* MgAl3 (space group Cmmm), neutral Al-on-Mg antisite, 32-atom cell: DFT (PBEsol) mean outward shift of the defect site's first shell of neighbours -0.028 Å, largest shift of a host atom 0.034 Å
* Al₃InP₂As₂ (space group Fmm2): HSE06@PBE theoretical band gap 1.92 eV
* SnSi₅ (space group P3̄m1): DFT (PBEsol) density of states within about 0.4 eV of the Fermi level 0.106 states/eV per atom
* FePdB₂ (space group Pmn2₁): revPBE volume 9.2 Å³ per atom
* In₃AlGa₂Se₆, 2D sheet: DFT (PBEsol) (remark: doubtful) ionization potential 6.08 eV
* MgSnBr₆, 2D sheet: DFT (PBE) electron affinity 5.24 eV
* indium monosulfide (space group C2/m), 2D sheet, 1 monolayer: PBE+D3(BJ) ionization potential 5.78 eV
* Pt2CuAl (space group P4/mmm), neutral Al-on-Cu antisite, 32-atom cell: DFT (PBE) density of states within about 0.4 eV of the Fermi level 0.215 states/eV per atom
* RbKLa₂Te₄ (space group C2/m): DFT (PBE) volume 40.8 Å³ per atom
* SiSSe (space group P1), phosphorus-on-selenium substitution (PSe) (site 1 of 4), x_P = 25%: PBE+D3 net spin moment of the cell 1 μB, largest spin moment on one atom 0.179 μB
* Ag₂MgGeS₄ (space group Ama2): PET-MAD-S 1.6+D3(BJ) (machine-learned potential) energy of formation -0.69 eV per atom
* copper iodide (space group P3m1), 2D sheet, 2-layer-thick film: r2SCAN+D3(BJ) mean distance to the nearest neighbour 2.577 Å, height between the outermost atoms 11.02 Å, mean spacing of the layers 7.201 Å
* KO₃Cl phase II(112̄0) surface, 5.7 Å thick film: MACE-MPA-0 (machine-learned potential) surface energy 0.22 J/m²
* GeSiSO₃ (space group P1): DFT (PBEsol) (remark: doubtful) hole mass (harmonic mean over directions) 3.087 m_e
* AgBiSCl2 (space group Cmcm): r2SCAN+D3(BJ) lattice constant a 3.988 Å, lattice constant b 13.63 Å, lattice constant c 8.733 Å [observed: a = 3.971, b = 13.712, c = 8.824 Å (orthorhombic Cmcm, X-ray diffraction, on the paper's own axes)]
* Ga₃P₂As(112̄0) surface (space group P3m1), 3.9 Å thick film: DFT (PBEsol) (remark: doubtful: it includes the strain energy of another functional's geometry) surface energy 0.63 J/m²
* Sc₄YN₅(100) surface (space group C2/m), 9.4 Å thick film: DFT (PBE) ionization potential 3.77 eV
* PtPd₃Ni₂Si₃ (space group Amm2), neutral palladium-site vacancy (VPd) (site 2 of 2), 36-atom supercell, referenced to the pure elements: DFT (PBE) (remark: doubtful: it includes the strain energy of another functional's geometry) defect formation energy 1.43 eV
* chalcopyrite BeSiN2 (space group I-42d), neutral Be-on-Si antisite, 32-atom cell, from the pure elements: PBE+D3(BJ) (remark: doubtful: it includes the strain energy of another functional's geometry) defect formation energy 4.96 eV
* WMoTe₄ (space group Cm): PBE0@PBE theoretical smallest direct gap 2.135 eV
* Nb2C, (100) film, about 11 Å thick, with Ta for the outermost Nb: DFT (PBEsol) mean distance to the nearest neighbour 2.135 Å, height between the outermost atoms 9.443 Å, distance from a replaced site to the nearest atom of the rest of the film 2.083 Å
* Hg₂ZnTe₃ (space group P1), neutral tellurium-site vacancy (VTe) (site 4 of 6), calculated in a cell of 24 atoms: r2SCAN meta-GGA theoretical widest gap near the Fermi level 0.766 eV, theoretical gap between filled and empty levels 0.766 eV
* ReO3-type aluminium fluoride, neutral oxygen at an interstitial site (Oᵢ), calculated in a cell of 32 atoms: DFT (PBE) largest shift of a host atom 1.840 Å
* Li₇Pb₂ (space group Cmmm), cadmium-on-lead substitution (CdPb) (next to 13 Li and 1 Pb), substituted fraction x = 1/8: r2SCAN meta-GGA lattice constant a 10.03 Å, lattice constant b 13.95 Å, lattice constant c 4.745 Å, mean distance from the doped site to its 14 nearest neighbours 3.073 Å, change in volume per atom -0.336 %